When the (010) surface of Ag5In2Sn2 (P-1) (5.1 Å film) is calculated with HISS (remark: doubtful), the DOS near EF (about ±0.2 eV) is 0.356 states/eV per atom.

When the tetragonal Y3Ag2In(101) surface (P4/mmm) (3.4 Å film) is calculated with DFT-r2SCAN, the ⟨dNN⟩ is 3.033 angstrom, the distance between the top and bottom atomic planes of the slab is 2.592 angstrom and the closest atom–atom distance is 3.003 angstrom.

We ran DFT-PBEsol on hexagonal Y2LuScO6 (P-6m2) and found that its elastic stiffness coefficient c13 is 100.0 GPa, its elastic stiffness coefficient c33 is 220.3 GPa, its elastic stiffness coefficient c44 is 75.78 GPa, its Poisson's ratio (Voigt–Reuss–Hill average) is 0.309, its polycrystalline P-wave velocity is 6.464 km/s and its polycrystalline shear wave velocity is 3.396 km/s.

We ran DFT-PBEsol on Mn substituting for Cu (8-fold site) in Sr5Cu3 (Fmmm) (1 in 12) and found that its DOS near EF (about ±0.4 eV) is 0.749 states/eV per atom, its near-EF spin polarization is -10.28 %, its M_tot per cell is 3.709 μ_B and its highest spin moment of any atom is 4.279 μ_B.

When the tetragonal ordered Ge0.2Si0.8(101) surface (I4_1/amd) (11.5 Å film, hydrogen-capped) is calculated with DFT-HSE06, the E_vac − E_VBM is 4.99 eV.

When a neutral Mn vacancy in HfMn4Al (F-43m) (24-atom cell, from the pure elements) is calculated with DFT-PBEsol, the formation enthalpy is 1.88 eV.

When monoclinic Pb4Bi2IBr (P2/m) is calculated with DFT-PBEsol, the DOS near EF (about ±0.4 eV) is 0.090 states/eV per atom and the formation energy referenced to the R-3m phases of Pb2BiI and Pb2BiBr is 4.549 meV/atom.

When tetragonal Ca2MgSi2O7 (P-42_1m) is calculated with DFT-HSE06, the calculated width of the largest electronic gap close to EF is 6.264 eV and the calculated energy gap between occupied and unoccupied states is 6.264 eV. In the lab, it shows an optical gap of 7.0 eV (roughly, between 10 K and room temperature, from the excitation spectra of Eu²⁺).

We ran DFT-PBEsol on a neutral iodine vacancy (next to 6 Cs) in tetragonal Cs3MnI5 (I4/mcm) (36-atom cell) and found that its M_tot per cell is 19 μ_B and its highest spin moment of any atom is 4.174 μ_B.

When Fe substituting for Zn (site 2 of 6) in MgZn6Se5Te2 (R3m) (1 in 18) is calculated with r2SCAN+rVV10, the M_tot per cell is 4 μ_B and the highest spin moment of any atom is 3.372 μ_B.

When tetragonal BaRh2P2 (I4/mmm) is calculated with DFT-r2SCAN, the lattice constant a is 3.940 angstrom and the cell parameter along the c axis is 12.78 angstrom. Experiment gives it a = 3.931, c = 12.574 Å (ThCr2Si2-type tetragonal, single crystal, single-crystal X-ray diffraction).

When a neutral silicon vacancy in beta-KSiH3 (Pnma) (40-atom cell) is calculated with DFT-HSE06, the calculated width of the largest electronic gap close to EF is 2.383 eV and the calculated energy gap between occupied and unoccupied states is 2.383 eV.

We ran MACE-MPA-0 (machine-learned potential) on hexagonal Ga2S3 (P61) and found that its formation enthalpy is -0.68 eV atom⁻¹. Measurements on Ga2S3 (Cc) find a formation enthalpy of -122.8 kcal/mol (298 K).

We ran TM on monoclinic Ba2ZnAsSb (P2_1/m) and found that its calculated width of the largest electronic gap close to EF is 0.385 eV and its calculated energy gap between occupied and unoccupied states is 0.385 eV.

We ran PET-MAD-S 1.6 (machine-learned potential) on neutral antisite tungsten on the aluminum sublattice in tetragonal V3W2Al (P4/mmm) (24-atom cell, from the pure elements) and found that its formation enthalpy is 0.15 eV.

When AgCuAl6 (Fm-3m) is calculated with WC (remark: doubtful), the DOS near EF (about ±0.4 eV) is 0.386 states/eV per atom.